Crystal & Case & Theory & Site-resolved spin magnetic moment of V [μ_B] & experimental value \\
\hline
cubic GaV4S8 & at the r2SCAN geometry & PBEsol with its own U and V & 1.78 & GaV4S8 (rhombohedral lacunar spinel, R3m): ordered moment 0.22 μB (for V, 1.5 K, powder neutron diffraction) \\
natalyite (NaVSi2O6) & - & r2SCAN+D4 & 1.49 & - \\